DFT results

r²SCAN run on rhombohedral O₁₂P₃TaTi (No. 161) finished: valence-band separation E_v1 − E_v2 = 0.03 eV
r²SCAN run on tetragonal Rh₂SiTa (No. 139) finished: 4d-projected local density of states at the Fermi level per eV per rhodium atom = 0.57, 5d-projected local density of states at the Fermi level per eV per tantalum atom = 0.76, 3p-projected local density of states at the Fermi level per eV per silicon atom = 0.27
r²SCAN run on orthorhombic F₆HfSr (No. 67) finished: hole eff. mass (a direction) = 2.4 m₀, hole eff. mass (c direction) = 4.5 m₀, m*_h,b = 7.9 m₀
r²SCAN run on orthorhombic bismuth vanadate (BiVO₄) (No. 63) finished: principal component of the electric field gradient at the bismuth site = 15.1 ×10²¹ V/m², (V_xx − V_yy)/V_zz at the Bi site = 0.74, unsigned quadrupole coupling constant (QCC) of Bi = 155 MHz, highest NQR transition frequency for Bi = 24.6 MHz, principal component of the electric field gradient at the vanadium site = 1.23 ×10²¹ V/m², (V_xx − V_yy)/V_zz at the V site = 0.10 [measured: BiVO4 (C2/c): field gradient asymmetry 0.38 (for V, by solid-state ⁵¹V NMR, on a polycrystal)]
HSE06 run on rhombohedral Co₃Cs₂F₁₂Fe (No. 166) finished: calculated E_g (one spin channel) = 3.81 eV
r²SCAN+rVV10 run on CrTe2 (P63mc) finished: Cr-site μ_spin magnitude (incl. SOC) = 2.96 μB, Te-site μ_spin magnitude (incl. SOC) = 0.20 μB, total spin moment M_spin with spin–orbit coupling (SOC) = 2.54 μB per formula unit
r²SCAN+rVV10 run on monoclinic AsLa₆Se₅ (No. 12) finished: mean energy of the filled arsenic 4p states measured from the Fermi level = -2.79 eV, Se 4p orbital occupancy per atom = 4.5, mean energy of the filled selenium 4p states measured from the Fermi level = -4.42 eV
r²SCAN run on hexagonal AsC₂SV₄ (No. 187) finished: C11 = 353 GPa, C12 = 113 GPa, C13 = 159 GPa, C33 = 353 GPa, C44 = 159 GPa
r²SCAN run on 6-MnP4 (P-1) finished: valence-band separation E_v1 − E_v2 = 0.02 eV
r²SCAN run on orthorhombic Na₂PdSe₂ (No. 36) finished: ratio of bulk modulus to shear modulus = 2.47, longitudinal sound velocity = 3.49 km/s, transverse acoustic velocity = 1.79 km/s, Debye velocity = 2.00 km/s, characteristic Debye temperature Θ = 211 K, κ_L,min = 0.49 W m⁻¹ K⁻¹
r²SCAN run on trigonal GaHRaSi (No. 156) finished: formation energy = -0.4 eV per atom
r²SCAN run on monoclinic Nb₂V₂W₃ (No. 12) finished: CIELAB lightness = 80, CIELAB a* = 1, b* coordinate in CIELAB colour space = 1, C* (CIELAB color) = 1
r²SCAN run on tetragonal CrZr₄ (No. 87) finished: mean atoms-in-molecules (AIM) charge on Zr = 0.26 e, mean atoms-in-molecules (AIM) charge on Cr = -1.06 e
r²SCAN run on orthorhombic As₂Mg₂MnRh (No. 72) finished: average atomic basin volume of magnesium from Bader analysis = 6.2 Å3, average atomic basin volume of manganese from Bader analysis = 12.5 Å3, average atomic basin volume of rhodium from Bader analysis = 19.9 Å3, average atomic basin volume of arsenic from Bader analysis = 28.7 Å3
r²SCAN run on tetragonal Al₂Cu₄FeZn (No. 123) finished: real dielectric function ε_1(633 nm) = -2.5, imaginary dielectric function ε_2(633 nm) = 13
r²SCAN+U+rVV10 shifted to the HSE06 gap run on tetragonal BaBr₄Mn (No. 141) finished: absorption threshold for vertical transitions at α = 1 μm⁻¹ = 5.32 eV, calculated absorption edge offset above E_g = 0.03 eV, absorption threshold for vertical transitions at α = 10 μm⁻¹ = 5.52 eV, coefficient of direct absorption for 589 nm light = 0.00 per μm, ideal solar cell efficiency η (thickness L = 0.5 μm, direct absorption) = 0.0 %